Simulation summary

ordered W₀.₅Mo₀.₅O₃ (P2₁), (001)-plane biaxial strain: +2%, cell clamped out of plane / PBE0@PBE / calculated band gap: 3.48 eV
ordered HfS₀.₅Se₁.₅ (P3m1), +1% isotropic strain within the (0001) plane / r²SCAN+rVV10 / calculated band gap: 0.93 eV [measured: unstrained HfS0.5Se1.5 (alloy, P-3m1): band gap 1.35 eV (300 K, optical absorption edge)]
MoTe2, sheet, +3.6% biaxial strain in its plane / HSE06@PBE / calculated band gap: 1.41 eV
WPtPd (Imm2) / optB88-vdW / calculated band gap: 0.00 eV
InGaSSe (P3m1), +1.2% isotropic strain within the (0001) plane / PBE0@PBE / calculated band gap: 1.64 eV
Tl₂OsBr₆ (Fm3̄m) / HSEsol / calculated band gap: 0.00 eV
wurtzite AlSb, (112̄0)-plane biaxial strain: +1%, cell clamped out of plane / HSE06 hybrid DFT / calculated band gap: 1.44 eV [measured: unstrained AlSb (sphalerite, F-43m): band gap 1.6 eV (298 K)]
Ga3Al2BN6 (P3m1) / DFT (PBEsol) / calculated band gap: 2.63 eV
ordered Na₀.₅Li₀.₅S (P3m1) / HSE06@PBE / calculated band gap: 2.11 eV
stannite-type CuZn₂GaS₄, +1.5% uniaxial strain parallel to [001] / r²SCANh / calculated band gap: 2.55 eV
Fe₆GaSn (P6̄m2) / DFT (PBE) / calculated band gap: 0.00 eV
AgCuNiSn (F4̄3m), +0.5% isotropic strain within the (001) plane / PW91 / calculated band gap: 0.00 eV